{"formula": "Ca3MgAl6O12", "sg": "R3m", "xc": "r2SCAN, quasi-harmonic to first order", "mean linear thermal expansion coefficient at room temperature from r2SCAN [10⁻⁶/K]": 3.7, "r²SCAN mean coefficient of linear thermal expansion (CLTE) between 300 and 1000 K [10⁻⁶/K]": 5.3, "mode-averaged Grüneisen parameter at room temperature calculated with the r²SCAN functional": 0.32, "isochoric temperature derivative of pressure at room temperature from r2SCAN [MPa/K]": 0.58}
{"formula": "tetragonal garnet CaGeO₃", "xc": "r2SCAN, quasi-harmonic to first order", "mean linear thermal expansion coefficient at room temperature from r2SCAN [10⁻⁶/K]": 8.0, "r²SCAN mean coefficient of linear thermal expansion (CLTE) between 300 and 1000 K [10⁻⁶/K]": 9.5, "mode-averaged Grüneisen parameter at room temperature calculated with the r²SCAN functional": 1.18, "isochoric temperature derivative of pressure at room temperature from r2SCAN [MPa/K]": 3.00, "measured": "CaGeO3 (Pnma): linear thermal expansion coefficient 10.3 10⁻⁶/K (polycrystal, 300 to 525 K, energy-dispersive XRD)"}
{"formula": "TiVO3", "sg": "R-3", "xc": "r2SCAN, quasi-harmonic to first order", "mean linear thermal expansion coefficient at room temperature from r2SCAN [10⁻⁶/K]": 6.1, "r²SCAN mean coefficient of linear thermal expansion (CLTE) between 300 and 1000 K [10⁻⁶/K]": 7.5, "mode-averaged Grüneisen parameter at room temperature calculated with the r²SCAN functional": 1.18, "isochoric temperature derivative of pressure at room temperature from r2SCAN [MPa/K]": 3.60}
{"formula": "Suzuki phase Br₈Li₆Mg", "xc": "r2SCAN, quasi-harmonic to first order", "mean linear thermal expansion coefficient at room temperature from r2SCAN [10⁻⁶/K]": 48.6, "mode-averaged Grüneisen parameter at room temperature calculated with the r²SCAN functional": 1.93, "isochoric temperature derivative of pressure at room temperature from r2SCAN [MPa/K]": 3.40}